First-principles data

Formula, Symmetry, Case, Functional, Remark, Result, experimental value
ordered AlSb0.5As0.5, #115, -, PET-MAD-S 1.6 (machine-learned potential), -, alloy formation enthalpy from the F-43m parent compounds AlAs and AlSb 36.44 meV/atom, -
TiZrSe2Te2, #10, "neutral vacancy on the Zr sublattice, -0.8% biaxial strain in the (001) plane of the ordered structure, 24-atom supercell, referenced to the pure elements", MACE-MPA-0 (machine-learned potential), doubtful: it includes the strain energy of another functional's geometry, E_f 4.30 eV, -
Sn2CuAu(11-20) slab, #164, thickness t = 4.2 Å, DFT-PBE, doubtful: it includes the strain energy of another functional's geometry, surface formation energy 0.61 J/m², -
SiO2, #20, -, DFT-r2SCAN, -, a-axis lattice constant 4.942 angstrom; lattice parameter b 8.843 angstrom; unit-cell edge length c 8.208 angstrom; ρ 2.225 g/cc; mean nearest-neighbour distance 1.607 angstrom; minimum interatomic distance 1.602 angstrom, "a = 5.034, b = 8.755, c = 8.212 Å (diffraction, on the paper's own axes), density = 2.26 g/cm³ (α-tridymite, natural mineral)"
Ta2Ag2S3Te3, #38, -, DFT-PBE, -, a-axis lattice constant 8.397 angstrom; lattice parameter b 3.556 angstrom; unit-cell edge length c 15.09 angstrom, -
wurtzite AlSb(11-20) slab, -, thickness t = 13.0 Å, DFT-r2SCAN, -, ionization potential 5.15 eV, AlSb (F-43m): ionisation energy = 5.2 eV
ordered Sb2Se1.5Te1.5, #10, -, r²SCAN+rVV10, -, a-axis lattice constant 7.141 angstrom; lattice parameter b 4.163 angstrom; unit-cell edge length c 10.35 angstrom; ρ 6.090 g/cc; mean nearest-neighbour distance 2.873 angstrom; interaxial angle β in the conventional cell 101.3 degrees, -
MgSiAs2O8, #38, "neutral vacancy on the As sublattice (site 1 of 2), supercell size: 24 atoms", optB88-vdW, -, net magnetic moment of the simulation cell (spin only) 3 μB; maximum site-projected spin moment 0.769 μB, -
MgHfRe2Fe2, Pm, "neutral Fe vacancy (site 1 of 3), 36-atom cell, from the pure elements", DFT-PBEsol, -, E_f 2.38 eV, -
alpha-GeS, -, -, DFT (LDA), -, V/N 18.9 Å^3/atom, volume = 20.54 Å³/atom (diffraction)
AgYMg(10-10) slab, #189, thickness t = 6.5 Å, DFT-r2SCAN, doubtful, DOS near E_F (about ±0.2 eV) 1.011 states/eV per atom, -
ZnGeN2(11-20) slab, #156, thickness t = 7.9 Å, DFT-PBEsol, -, surface formation energy 1.24 J/m², -
Au2LaSi2, #139, -, AM05, -, DOS near E_F (about ±0.2 eV) 0.285 states/eV per atom, -
SrSi2(11-20) slab, #164, thickness t = 7.9 Å, DFT-PBEsol, doubtful, DOS near E_F (about ±0.2 eV) 0.338 states/eV per atom, -
ordered Sn0.5Ge0.25Si0.25, #156, "neutral antisite Sn on the Ge sublattice (next to 1 Ge and 3 Sn), supercell size: 32 atoms", DFT-PBEsol, -, DOS near E_F (about ±0.4 eV) 0.152 states/eV per atom, -
NiPS3, C2/m, "sheet, 1 layer", DFT (LDA), not the ground state, net spin moment 0.30 μ_B/atom, -